Simulation summary

Formula, Space group, Case, Theory, Remark, Volume [Å^3/atom], measured
triclinic Cu2ZnSnSSe3, "P1, triclinic", under uniaxial strain of -0.5% in the [001] direction, r2SCAN, -, 22.2, -
orthorhombic Ti2BiSb3, "Fmm2, orthorhombic", (001)-plane biaxial strain: +0.5%, GAM, -, 22.2, -
Co3CuAl4, Pmmm, -, PBEsol, -, 11.7, -
monoclinic AuSnAs, "C2, monoclinic", -, r2SCAN, -, 25.2, -
Co3Ni2, P4/mmm, -, r²SCAN+rVV10, -, 10.6, -
Ge4SnSTe4, R-3m, at 2 GPa, PBEsol, -, 24.4, -
triclinic C20H20S2, "P-1, triclinic", pressure: 2 GPa, r²SCAN+D3(BJ), -, 8.3, "C20H20S2 (P-1) at ambient pressure: volume = 10.03 Å³/atom (300 K, diffraction)"
cubic perovskite KTaO3, -, -, HSE06, -, 12.7, "volume = 12.69 Å³/atom (298 K, diffraction)"
monoclinic TiAlTa2O8, "P2, monoclinic", -, MACE-MPA-0 (machine-learned potential), -, 10.8, -
tetragonal AuCu3, "I4/mmm, tetragonal", under uniaxial strain of +1.5% in the [001] direction, EAM (force field), -, 13.1, unstrained AuCu3 (Pm-3m): volume = 13.08 Å³/atom (diffraction)
orthorhombic Ca2Ti2O5, "Pmmm, orthorhombic", -, PBEsol, doubtful: it relaxed to a cell whose proportions differ from the given one's by over 8%, 12.4, -
SnV2S5Te, P3m1, +1% biaxial strain in the (0001) plane, r²SCAN+D3(BJ), -, 20.6, -
tetragonal ZrTiO4, "P-42_1m, tetragonal", under uniaxial strain of +2% in the [001] direction, LDA, -, 11.3, -
trigonal Ru3Al2Co7, "P3m1, trigonal", -, PBEsol, -, 11.6, -
orthorhombic Li3Ag2Cu, "Amm2, orthorhombic", (001)-plane biaxial strain: -3%, PBEsol, -, 14.5, -
monoclinic AgPd7Al8, "Cm, monoclinic", -, SG4, -, 15.2, -
monoclinic C6H6IP, "P2_1/m, monoclinic", pressure: 1 GPa, HSE06+D3, -, 12.5, -
triclinic C26H18Se2, "P-1, triclinic", pressure: 4 GPa, MACE-MPA-0+D3(BJ) (machine-learned potential), -, 9.1, "C26H18Se2 (P-1) at ambient pressure: volume = 11.06 Å³/atom (292 K, diffraction)"
orthorhombic ZrTiTa2V4Ge4, "Pmm2, orthorhombic", -, MACE-MPA-0 (machine-learned potential), -, 15.6, -
monoclinic Ta3SBr7, "Cm, monoclinic", under uniaxial strain of +3% in the [010] direction, rev-vdW-DF2, -, 25.3, -
tetragonal Nb2CoIrPd8, "P-4m2, tetragonal", -, r2SCAN, -, 15.7, -
tetragonal TiPtNiHg, "I-4m2, tetragonal", -, BEEF-vdW, -, 15.9, -
hexagonal In4Pd2GaAl, "P-6m2, hexagonal", -, PBEsol, -, 20.1, -
tetragonal CrCo4Ga3, "P4/mmm, tetragonal", pressure: 4 GPa, LDA, -, 10.8, -